{"compound": "ordered Zr₀.₂₅Ti₀.₇₅O₂", "space_group": "No. 21", "system": "under uniaxial strain of +1% in the [010] direction", "method": "r²SCAN+rVV10", "mean atomic volume [A^3/atom]": 12.1}
{"compound": "ordered Cd₀.₅Zn₀.₅O", "space_group": "No. 160", "system": "at a pressure of 8 GPa", "method": "PET-OMat-S (machine-learned potential)", "remark": "without LO-TO splitting", "ω_max(Γ) [1/cm]": 570}
{"compound": "Au₂NiIn", "space_group": "No. 47", "method": "PET-OMat-S (machine-learned potential)", "E_f [eV per atom]": -0.09}
{"compound": "MoAl₂", "space_group": "No. 123", "system": "-1.5% (001) biaxial strain", "method": "r2SCAN", "lowest q = 0 optical phonon frequency ν_opt (minus sign if imaginary) [1/cm]": 161.5}
{"compound": "Cu₂GaScO₄", "space_group": "No. 164", "system": "cell parameters taken from Cu₂GaAlO₄", "method": "PBEsol", "lowest q = 0 optical phonon frequency ν_opt (minus sign if imaginary) [1/cm]": 21.30, "mean high-frequency relative permittivity": 6.544}
{"compound": "TiTaSi₄", "space_group": "No. 38", "system": "under uniaxial strain of -0.5% in the [010] direction", "method": "PBEsol", "mean atomic volume [A^3/atom]": 14.2}
{"compound": "t-ZrO₂", "experimental value": "band gap = 5.8 eV (tetragonal)", "method": "PBEsol", "theoretical energy band gap [eV]": 4.00}
{"compound": "PbAgOF", "space_group": "No. 129", "method": "PBE", "electron effective mass [m0]": 0.50}
{"compound": "Pt₃CoSiGe₃", "space_group": "No. 6", "method": "PBEsol", "theoretical density [g cm⁻³]": 12.38, "average nearest-neighbor distance [Å]": 2.404, "a [Å]": 5.490, "b lattice parameter [Å]": 3.604, "unit cell dimension c [Å]": 6.033, "β (conventional cell) [°]": 90.20}
{"compound": "NaLi₂CuO₂", "space_group": "No. 107", "system": "+1.5% (001) biaxial strain", "method": "SevenNet-l3i5 (machine-learned potential)", "mean atomic volume [A^3/atom]": 12.4}
{"compound": "Ba₂AgAuAs₂", "space_group": "No. 187", "method": "MACE-MPA-0 (machine-learned potential)", "remark": "without LO-TO splitting", "ω_max(Γ) [1/cm]": 156}
{"compound": "Pb₃SnTi₂O₉", "space_group": "No. 123", "method": "r2SCAN", "remark": "doubtful: it includes the strain energy of another functional's geometry", "E_f [eV per atom]": -2.19}
{"compound": "Sc₂AlN₃", "space_group": "No. 139", "method": "PBEsol", "incompressibility [GPa]": 217}
{"compound": "ordered In₀.₅Al₀.₅N", "space_group": "No. 5", "experimental value": "In0.5Al0.5N (alloy, wurtzite, P63mc): optical gap = 2.56 eV (film, sputtered on sapphire, degenerate n-type 10^20-10^21 cm-3, Burstein-Moss shifted)", "method": "HSE06@PBE", "theoretical energy band gap [eV]": 2.05}
{"compound": "ordered Ga₀.₅Al₀.₅Sb", "space_group": "No. 8", "method": "PET-MAD-S 1.6 (machine-learned potential)", "mean atomic volume [A^3/atom]": 29.2}
{"compound": "CaSi₆N₈", "space_group": "No. 44", "method": "PBEsol+D3(BJ)", "remark": "doubtful", "directionally averaged hole effective mass (harmonic mean) [m0]": 1.481}
{"compound": "Zn₂PBr", "system": "free-standing 2D crystal", "method": "PBE+D3(BJ)", "theoretical energy band gap [eV]": 0.40}
{"compound": "GeSe", "system": "free-standing 2D crystal, biaxial strain ε∥ = +3%", "method": "PBEsol", "electron affinity (EA) [eV]": 3.62}
{"compound": "ordered Cd₀.₂₅Zn₀.₇₅Te", "space_group": "No. 156", "method": "Stillinger-Weber (force field)", "GH [GPa]": 20.52, "Young's modulus (Voigt–Reuss–Hill average) [GPa]": 54.16, "elastic tensor component C11 [GPa]": 83.60, "elastic tensor component C12 [GPa]": 38.30, "elastic tensor component C13 [GPa]": 32.90, "elastic tensor component C33 [GPa]": 76.69}
{"compound": "ordered Si₀.₅Ge₀.₅", "space_group": "No. 194", "method": "PET-MAD-S 1.6 (machine-learned potential)", "θD from the mean sound velocity [K]": 336.9}
{"compound": "V₂CN", "space_group": "No. 164", "system": "FM spin arrangement", "method": "PBEsol", "total magnetic moment per atom [μB/atom]": 0.11}
{"compound": "AlTaO4", "space_group": "P-4m2", "experimental value": "AlTaO4 (C2/m): volume = 11.73 Å³/atom (diffraction)", "method": "MACE-MPA-0 (machine-learned potential)", "mean atomic volume [A^3/atom]": 10.2}
{"compound": "Ca2AsI", "space_group": "R-3m", "method": "PBE", "E_f [eV per atom]": -1.48}
{"compound": "Ru4Co", "space_group": "R-3m", "system": "-1.2% biaxial strain in the (0001) plane", "method": "PET-OMat-S (machine-learned potential)", "strain energy per atom [meV atom⁻¹]": 7.480, "average in-plane normal stress (+ tensile, − compressive) [GPa]": -7.788}
{"compound": "NbP", "space_group": "No. 109", "system": "+1% biaxial strain in (001), no Poisson relaxation", "experimental value": "unstrained NbP (non-centrosymmetric body-centred tetragonal (NbAs type), I41md): highest zone-centre phonon = 389.2 cm⁻¹ (single crystal, 300 K, polarized micro-Raman)", "method": "PET-OMat-S (machine-learned potential)", "remark": "without LO-TO splitting", "ω_max(Γ) [1/cm]": 357}
{"compound": "ZrIn₃", "space_group": "No. 221", "method": "PBEsol", "electronic density of states near the Fermi level (within about 0.2 eV) [states/eV per atom]": 0.566, "GH [GPa]": 22.14, "Young's modulus (Voigt–Reuss–Hill average) [GPa]": 61.04, "elastic tensor component C11 [GPa]": 102.0, "elastic tensor component C12 [GPa]": 74.53, "elastic tensor component C44 [GPa]": 30.47}
{"compound": "Hg₃S₂Se", "space_group": "No. 5", "method": "PBE+D4", "directionally averaged hole effective mass (harmonic mean) [m0]": 1.715}
{"compound": "ZrPtAs₂Cl₂", "space_group": "No. 10", "method": "PBE+D3(BJ)", "E_f [eV per atom]": -0.47}
{"compound": "Ga4Sb3As", "space_group": "P-43m", "system": "on the lattice of In4Sb3As", "method": "PBEsol", "average nearest-neighbor distance [Å]": 2.736, "average Ga-site bond length (4 nearest neighbors) [Å]": 2.779}
{"compound": "CsSrCl3", "space_group": "Cmcm", "system": "+0.75% biaxial strain in the (100) plane", "method": "HSE06@PBE", "theoretical energy band gap [eV]": 6.77}
{"compound": "PbTe", "space_group": "No. 225", "system": "cell parameters taken from SnTe", "experimental value": "unstrained PbTe (rocksalt, Fm-3m): smallest direct gap = 0.32 eV (300 K, direct)", "method": "PBEsol", "theoretical minimum direct band gap [eV]": 0.470}
{"compound": "Co2AgCu", "space_group": "P2/m", "method": "PET-OMat-S (machine-learned potential)", "remark": "without LO-TO splitting", "ω_max(Γ) [1/cm]": 271}